First-principles data

We ran an optimally tuned hybrid (PBE-based, with a spin-orbit correction) on W₂Si₃O₁₂ (P1, No. 1) and found that its excess of the minimum direct energy gap over Eg as predicted by the optimally tuned hybrid is 0.01 eV.
When the (331) surface of VRhGe (F-43m, No. 216) is calculated with r²SCAN+rVV10 (remark: may be polar), the surface energy γ is 2.20 J/m^2.
We ran DD-r²SCANH with spin-orbit coupling on CsInTe2 (C2/c) and found that its theoretical band gap Eg is 2.57 eV. When CsInTe2 (I4/mcm) is measured, the band gap is 2.16 eV.
When Ba3Sn2O5S2 (P4/mmm) is calculated with r²SCAN+rVV10, the compression modulus is 91 GPa.
When CaNb₂O₆ (P-3, No. 147) is calculated with r2SCAN meta-GGA, the atomic volume is 13.3 Å3/atom. Experiment gives CaNb2O6 (Pbcn) a volume of 12.41 Å³/atom (diffraction).
When TaO₂F (P3₁21, No. 152) is calculated with r2SCAN meta-GGA, the enthalpy of formation is -3.29 eV per atom.
We ran r2SCAN meta-GGA on Zr₆SiB₁₁ (P-62m, No. 189) and found that its enthalpy of formation is -0.95 eV per atom.
When Pt₃Ge₂Te (Pnma, No. 62) is calculated with r²SCAN+rVV10, the enthalpy of formation is -0.34 eV per atom.
We ran HSE06 hybrid DFT on Bi₂MoO₆ (Aea2, No. 41) (remark: without LO-TO splitting) and found that its ω_max(Γ) is 983 1/cm. When Bi2MoO6 (gamma, Pca21) is measured, the highest zone-centre phonon is 853 cm⁻¹ (powder, Raman).
When ZrSiO₄ (Cmcm, No. 63) is calculated with r2SCAN meta-GGA, the rigidity modulus is 67 GPa and the Young modulus is 167 GPa. Experiment gives ZrSiO4 (zircon, I41/amd) a shear modulus of 98.5 GPa (293 K, resonant ultrasound spectroscopy) and a Young's modulus of 206 GPa.
When ScSbS3 (P21/m) (temperature: 300) is calculated with Boltzmann equation in PET-MAD, on a structure that the potential relaxed and DFT didn't, the relative coherence contribution to the lattice thermal conductivity at 300 K (BTE, machine-learned potential) is 4.86 %, the four-phonon scattering fraction for heat-carrying phonons at 300 K (BTE, MLIP) is 7.8 %, the Λ at κ_cum/κL = 0.5 (MLP-based phonon BTE, 300 K) is 13.5 nm, the MLIP lattice thermal conductivity in the a direction at 300 K from the phonon BTE is 1.63 W/(m·K), the lattice thermal conductivity κb at 300 K from BTE calculations with an ML potential is 6.58 W/(m·K) and the MLIP-based BTE lattice thermal conductivity along c at 300 K is 0.97 W/(m·K).
When Mn2O3 (R-3) is calculated with r²SCAN+U, the theoretical band gap Eg is 1.40 eV. When Mn2O3 (ζ, perovskite, P-1) is measured, the band gap is 0.45 eV (direct).